CdSnO$_{2}$ (space group P4/nmm), using the SnGeO$_{2}$ cell parameters by DFT (LDA) → D(E) averaged from about 0.2 eV below to about 0.2 eV above E$_{F}$ 0.545 states/eV per atom
Re2FeCu (space group Pmm2) by DFT-PBEsol → D(E) averaged from about 0.2 eV below to about 0.2 eV above E$_{F}$ 0.771 states/eV per atom, average Fermi velocity 3.613 10⁵ m/s, spin polarisation of the electronic states near the Fermi level -5.02 %, maximum spin magnetic moment on a single atom 1.624 μB
Al$_{2}$Cu$_{3}$Pd$_{3}$ (space group R$\bar{3}$m), under 4 GPa by DFT-PBE → D(E) averaged from about 0.2 eV below to about 0.2 eV above E$_{F}$ 0.356 states/eV per atom
Heusler Ni$_{2}$MnGe (space group Fm$\bar{3}$m) by DFT (LDA) → D(E) averaged from about 0.2 eV below to about 0.2 eV above E$_{F}$ 0.638 states/eV per atom, average Fermi velocity 4.144 10⁵ m/s, spin polarisation of the electronic states near the Fermi level -25.48 %, maximum spin magnetic moment on a single atom 3.498 μB
NbN (space group Fm-3m), on the lattice of ZrN by DFT-PBEsol → D(E) averaged from about 0.2 eV below to about 0.2 eV above E$_{F}$ 0.534 states/eV per atom, average Fermi velocity 7.556 10⁵ m/s, Hill-averaged shear modulus G$_{H}$ 98.48 GPa, Young's modulus (Voigt–Reuss–Hill average) 252.2 GPa, elastic tensor component C$_{11}$ 396.9 GPa, elastic tensor component C$_{12}$ 88.55 GPa; vs experiment: unstrained NbN (Fm-3m): shear modulus = 165 GPa (Voigt average of elastic constants measured by neutron scattering), Young's modulus = 400 GPa (sound velocity), C11 = 608 GPa (295 K, neutron scattering), C12 = 134 GPa (295 K, neutron scattering)
TaTiVC$_{3}$ (space group I4mm), under biaxial strain of -1.6% in the (001) plane by DFT (r2SCAN) → D(E) averaged from about 0.2 eV below to about 0.2 eV above E$_{F}$ 0.415 states/eV per atom
SnRuBa$_{2}$O$_{6}$ (space group P4/mmm) by DFT-PBEsol → D(E) averaged from about 0.2 eV below to about 0.2 eV above E$_{F}$ 0.368 states/eV per atom, spin polarisation of the electronic states near the Fermi level -42.45 %, maximum spin magnetic moment on a single atom 1.335 μB
Al$_{8}$YCa (space group Cmmm), under uniaxial strain of +2.4% in the [010] direction, other dimensions fixed by DFT (r2SCAN) → D(E) averaged from about 0.2 eV below to about 0.2 eV above E$_{F}$ 0.504 states/eV per atom
bcc molybdenum, under biaxial strain of -0.75% in the (001) plane by RPBE → D(E) averaged from about 0.2 eV below to about 0.2 eV above E$_{F}$ 0.623 states/eV per atom, average Fermi velocity 7.941 10⁵ m/s
Ni$_{2}$CoFe$_{3}$ (space group P3m1) by MS2 → D(E) averaged from about 0.2 eV below to about 0.2 eV above E$_{F}$ 0.813 states/eV per atom, spin polarisation of the electronic states near the Fermi level -26.02 %, maximum spin magnetic moment on a single atom 2.494 μB
WMoN2 (space group Pmm2), +2% biaxial strain in the (010) plane by DFT-PBE → D(E) averaged from about 0.2 eV below to about 0.2 eV above E$_{F}$ 0.560 states/eV per atom, average Fermi velocity 5.136 10⁵ m/s, total energy per atom referenced to zero strain 15.65 meV/atom, mean in-plane stress σ$_{∥}$ (positive = tensile) 11.85 GPa
PbZn$_{2}$Hg (space group F$\bar{4}$3m) by DFT (LDA) → D(E) averaged from about 0.2 eV below to about 0.2 eV above E$_{F}$ 0.378 states/eV per atom, average Fermi velocity 11.36 10⁵ m/s